Task: estimate the DFT (PBEsol) result for face-centered cubic Pt (at 1.5 GPa).
Answer: calculated band gap 0.0 eV
As measured, Pt (Fm-3m) at ambient pressure has a band gap of 0 eV (a metal, no gap).

Task: estimate the DFT-LDA result for CoRhAs (P-62m) (at 6 GPa).
Answer: N(E) within ~0.2 eV of EF 1.230 states/eV per atom, near-EF spin polarization -80.85 % and largest single-site spin moment (m_max) 0.953 μB

Task: estimate the DFT (PBE) result for FeP (Pnma) (on the lattice of FeAs).
Answer: N(E) within ~0.4 eV of EF 0.523 states/eV per atom and largest single-site spin moment (m_max) 1.031 μB
Measurements on unstrained FeP (MnP-type orthorhombic, helimagnetic, Pnma) find an ordered moment of 0.37 μB (for Fe, neutron diffraction).

Q: What does SevenNet-0 (machine-learned potential) give for cubic BaCl2 (Fm-3m)?
A: The longitudinal sound speed in the polycrystalline material is 3.336 km/s, the transverse elastic wave velocity in the polycrystal is 1.580 km/s and the Debye temperature ΘD from the average sound velocity is 163.6 K.

Q: What does PBE+D3(BJ) give for HfZrS4 (P-3m1) (-0.8% uniaxial strain along [1-100])?
A: The hole eff. mass (directional harmonic avg.) is 0.632 m_0, the E_strain is 0.626 meV atom⁻¹ and the uniaxial stress σ (positive in tension) is -1.088 GPa.

Q: What does DFT (PBEsol) give for orthorhombic Pd₅CoSi₂Ge (Amm2, No. 38)?
A: The lattice parameter along the a axis is 3.580 Å, the lattice constant b is 11.11 Å, the c is 6.201 Å, the crystallographic density Dx is 9.690 g/cm³ and the average distance from each atom to its closest neighbor is 2.381 Å.

Q: What does PBE+D3(BJ) give for hexagonal Ti₃ReS₈ (P6̄m2, No. 187) (lattice parameters set to Mo₃ReS₈ values)?
A: The largest single-site spin moment (m_max) is 0.240 μB.

Q: What does DFT (r2SCAN) give for rhombohedral ZrNb₅N₆ (R32, No. 155) (+4.5% (101̄0) biaxial strain) (remark: doubtful: the average over energy may be far from the value at the Fermi level itself, and can even change the other way)?
A: The N(E) within ~0.4 eV of EF is 0.278 states/eV per atom.

Q: What does PBEsol+D3 give for Ga2TeSe (R3m) (-0.75% biaxial strain in the (0001) plane)?
A: The lowest zone-centre optic mode frequency (negative when imaginary) is 50.00 cm-1.

Task: estimate the DFT (PBEsol) result for Y2HfTiO7 (Cm) (+1% biaxial strain in the (100) plane, other dimensions held) (remark: doubtful: the k-points may have missed a band edge, or a crossing of bands).
Answer: average electron effective mass 4.36 m_0

Task: estimate the DFT (PBEsol) result for cubic Zr₃Ag (Pm3̄m, No. 221).
Answer: N(E) within ~0.2 eV of EF 1.301 states/eV per atom and mean Fermi speed 2.852 10⁵ m/s

Task: estimate the DFT (PBE) result for full-Heusler TaRu₂Al (remark: without LO-TO splitting).
Answer: highest phonon wavenumber at q = 0 (without LO–TO splitting) 294 cm-1

Q: What does PET-MAD-S 1.6+D3(BJ) (machine-learned potential) give for Ba2ZrTiO6 (P4/mmm) (-1% uniaxial strain along [001])?
A: The E_strain is 1.224 meV atom⁻¹ and the uniaxial stress σ (positive in tension) is -2.912 GPa.

Q: What does DFT-LDA give for PtNiGe2 (Pmc21)?
A: The crystallographic density Dx is 11.60 g/cm³, the average distance from each atom to its closest neighbor is 2.373 Å, the lattice parameter along the a axis is 3.531 Å, the lattice constant b is 5.928 Å, the c is 5.461 Å and the mean distance between the platinum site and the 10 closest atoms is 2.675 Å.

Q: What does DFT (PBEsol) give for orthorhombic Ag₃Sb (Pmmn, No. 59) (+3% (010) biaxial strain)?
A: The lattice parameter along the a axis is 4.941 Å, the lattice constant b is 5.743 Å, the c is 5.409 Å, the crystallographic density Dx is 9.636 g/cm³, the average distance from each atom to its closest neighbor is 2.865 Å and the minimum first-shell distance around Sb is 2.873 Å.
Measurements on Ag3Sb (Pmmn) find a = 4.85, b = 5.99, c = 5.24 Å (diffraction, on the paper's own axes). Measurements on unstrained Ag3Sb (dyscrasite, Pmm2) find a density of 9.74 g/cm³.

Task: estimate the DFT (r2SCAN) result for tetragonal LiSbSe₂ (I4₁/amd, No. 141) (under biaxial strain of +1.5% in the (100) plane, other dimensions fixed).
Answer: average distance from each atom to its closest neighbor 2.829 Å, minimum first-shell distance around Se 2.829 Å and maximum first-shell bond length around selenium 2.977 Å

Task: estimate the DFT (PBE) result for cubic Au₄PbBi (F4̄3m, No. 216) (+0.8% (001) biaxial strain).
Answer: calculated band gap 0.0 eV

Q: What does SevenNet-0 (machine-learned potential) give for orthorhombic FeCoF₄ (Cmmm, No. 65)?
A: The V/N is 13 A^3/atom.

Task: estimate the DFT (PBE) result for 21R-SiC (R3m, No. 160) (+1.6% (0001) biaxial strain).
Answer: V/N 11 A^3/atom
As measured, unstrained SiC (P3m1) has a volume of 10.34 Å³/atom (diffraction).

Task: estimate the vdW-DF2 result for In5Sb3As2 (I-4m2) (-2.25% biaxial strain in the (001) plane, other dimensions held).
Answer: average in-plane stress (σxx + σyy)/2 (tensile > 0) -1.676 GPa

Q: What does MACE-MPA-0 (machine-learned potential) give for Li2TaNbO6 (C2)?
A: The V/N is 13 A^3/atom.

Q: What does DFT-LDA give for AlBN2 (Pmc21) (+1% uniaxial strain along [100])?
A: The V/N is 8 A^3/atom.

Task: estimate the SevenNet-l3i5 (machine-learned potential) result for ZnIn2GeO6 (R-3).
Answer: G_VRH 58.38 GPa, isotropic Young's modulus in the Voigt–Reuss–Hill (VRH) scheme 152.3 GPa, elastic tensor component C11 259.3 GPa, elastic tensor component C12 129.6 GPa, elastic tensor component C13 59.42 GPa and elastic tensor component C33 189.5 GPa

Q: What does rigid-ion Morse (force field) give for orthorhombic MgZn₅O₆ (C222, No. 21) (-1.5% [001] uniaxial strain)?
A: The V/N is 12 A^3/atom.